Simulation summary

A Ru atom occupying a Cu lattice site (RuCu) (site 1 of 3) in Cu2C3S3 (P-1) (site fraction 1/8) was studied in DFT (PBEsol), where its density of states within about 0.4 eV of the Fermi level equals 0.278 states/eV per atom, its spin polarisation near the Fermi level equals -4.33 %, its net spin moment of the cell equals 0.704 μB and its largest spin moment on one atom equals 0.420 μB.

Within SOGGA, IrSc3O (Cmcm) is found to have a density of states within about 0.4 eV of the Fermi level of 0.762 states/eV per atom.

Within DFT (PBEsol), MnGa4 (R-3m) is found to have a density of states within about 0.4 eV of the Fermi level of 0.393 states/eV per atom and a largest spin moment on one atom of 1.055 μB. In experiments on MnGa4 (cubic PtHg4 type, Im-3m), the ordered moment is 0.8 μB (for Mn, 1.5 K, neutron powder diffraction).

Within TM, a vanadium atom occupying an Au lattice site in A15 AuTa3 (25% V doping) is found to have a density of states within about 0.4 eV of the Fermi level of 0.791 states/eV per atom.